Simulation summary

K4Li2AlGaP4 in I222, -0.75% biaxial strain parallel to (001); r²SCAN; cell volume per atom 22.8 Å³/atom
Sr3Ca3HfO8 in C2/m; B1WC; calculated E_gap 5.30 eV
Be2Zn3S3Te2 in R3m; HSE06; calculated smallest valence-to-conduction band gap at the same k-point 1.502 eV
SrPtO3 in Cmcm; revTPSS; calculated E_gap 1.18 eV
AlB2-type chromium diboride, -1.5% biaxial strain parallel to (0001); BEEF-vdW; calculated E_gap 0.00 eV [measured: unstrained CrB2 (P6/mmm): band gap = 0 eV (a metal, no gap)]
CaPdAgPb2 in I-4m2; PET-OMat-S (machine-learned potential); cell volume per atom 26.7 Å³/atom
rhombohedral perovskite BiAlO3, +1% biaxial strain parallel to (11-20); PET-MAD-S 1.6 (machine-learned potential); cell volume per atom 11.2 Å³/atom
Sc2ZrPd in P4/mmm, +0.5% biaxial strain parallel to (001); optB86b-vdW (remark: doubtful: the average over energy may be far from the value at the Fermi level itself, and can even change the other way); mean density of states in a window of roughly ±0.2 eV centred on EF 1.150 states/eV per atom